According to PET-OMat-S (machine-learned potential), Ta2Nb2AsP3 (C2) has a volume of 16.5 Å³/atom.
According to AM05, MoZrLi2O6 (R3, no. 146) has a volume of 11.4 Å³/atom.
According to PET-OMAD-S (machine-learned potential), ordered Zr0.5Ti0.5C (C2/m, no. 12) has a volume of 11.4 Å³/atom.
According to PBE, PdPtGe2 (Pmn2_1, no. 31) (-1% uniaxial strain along [100]) has a volume of 16.7 Å³/atom.
According to PBE, Rh6MnTi (P6_3/mmc, no. 194) has a volume of 14.0 Å³/atom.
According to LDA, ordered Ga0.5Al0.5N (P3m1, no. 156) (+0.75% biaxial strain in the (11-20) plane) has a volume of 10.8 Å³/atom.
At the PBEsol level, Ca2HfMnBi4 (P-4m2) (+1.5% biaxial strain in the (001) plane) shows a volume of 27.3 Å³/atom.
According to PBE, FeRhC (Pnma) has a volume of 10.1 Å³/atom.
At the PBE+D3 level, rocksalt AgCl (remark: doubtful) shows a volume of 21.1 Å³/atom. When it is measured, the volume is 21.33 Å³/atom (diffraction).
According to PBEsol, Ta10Ge5Si (Fmm2) (-1.2% biaxial strain in the (001) plane) has a volume of 15.9 Å³/atom.
According to PET-MAD-S 1.6 (machine-learned potential), In4Br7 (R-3m) has a volume of 36.0 Å³/atom. When In4Br7 (R-3m) is measured, the volume is 35.09 Å³/atom (diffraction).
According to PET-OMat-S (machine-learned potential), elpasolite AgCs2SbCl6 (+1.5% biaxial strain in the (001) plane) has a volume of 32.3 Å³/atom. Experiment gives unstrained AgCs2SbCl6 (Fm-3m) a volume of 30.32 Å³/atom (213 K, diffraction).
According to r2SCAN, Hg6SSe5 (P3m1, no. 156) has a volume of 29.1 Å³/atom.
At the SevenNet-l3i5 (machine-learned potential) level, W shows a volume of 16.2 Å³/atom. Experiment gives it a volume of 15.85 Å³/atom (diffraction).
At the MACE-MPA-0+D3(BJ) (machine-learned potential) level, Sc2InGaO6 (P-6m2) shows a volume of 12.2 Å³/atom.
At the PET-OMat-S+D3(BJ) (machine-learned potential) level, orthorhombic SiSe2 (+3% biaxial strain in the (100) plane) shows a volume of 28.2 Å³/atom. As measured, unstrained SiSe2 (Ibam) has a volume of 28.25 Å³/atom (diffraction).